Co2NiPt (No. 47); LAK (remark: doubtful: it includes the strain energy of another functional's geometry); E_f: -0.09 eV atom⁻¹
GeNi2Pt2Si3 (No. 6), -1% (100) biaxial strain; PBE; electronic DOS in a window of about ±0.2 eV centered on the Fermi energy: 0.256 states/eV per atom; strain energy E_s: 2.260 meV atom⁻¹; direction-averaged in-plane stress σ_ip (positive for tension): -2.556 GPa
magnesium sulfide (No. 225), cell parameters taken from MgSe; GW (G₀W₀@PBE); computed band gap: 3.72 eV
TaP2 (C2/m); PBEsol; D_calc: 8.632 g/cm³; mean nearest-neighbor separation: 2.444 Å; cell length a: 8.824 Å; b-axis length: 3.247 Å; unit-cell parameter c: 7.473 Å; conventional unit cell angle β: 119.2 deg; vs experiment: density 8.41 g/cm³ (NbAs2 type), a = 8.869, b = 3.269, c = 7.499 Å (single crystal, single-crystal X-ray diffraction, on the paper's own axes)
4H-silver; SevenNet-l3i5 (machine-learned potential); c44: 19.21 GPa
In2S3Sb2SeTe2, nanosheet, cell parameters taken from Bi2Sb2S3Te2Se; PBEsol; m_e*: 0.18 m_e
RuIr (P-6m2); PBE; min. optical phonon freq. at Γ (imag. as negative): 163.7 cm^-1
AgInSTe (I212121), -1.5% uniaxial strain along [010]; PBEsol; strain energy E_s: 0.487 meV atom⁻¹; uniaxial stress σ (positive in tension): -0.360 GPa
PbBrI (P3m1), -0.8% biaxial strain in the (0001) plane; rev-vdW-DF2; lattice strain Δd/d_0 of the (0001) planes: 0.868 %
NaNbS3 (No. 161); MACE-MPA-0+D3(BJ) (machine-learned potential); c11: 79.66 GPa; c12: 59.06 GPa; c13: 41.82 GPa; c33: 66.65 GPa; c44: -3.07 GPa
AsGaSc2Ta2 (No. 22), +1.6% (010) biaxial strain; PBE; volume: 18.7 A^3/atom
zinc-blende aluminum phosphide (No. 216); GFN1-xTB (tight binding); energy relative to wurtzite: -4.78 meV atom⁻¹